Calculated properties

compound, space group, case, measured, theory, volume [Å³ per atom]
monoclinic HfMoO5, Pm, at 2.5 GPa, -, PET-OMAD-S (machine-learned potential), 12.5
ZnSiN2, R3m, -0.8% biaxial strain in the (0001) plane, -, PET-MAD-S 1.6 (machine-learned potential), 10.3
monoclinic HfSi3O8, C2, -1.6% uniaxial strain along [001], -, PBE, 18.1
ZrOS, P213, -, volume 15.40 Å³/atom (diffraction), PBEsol, 15.3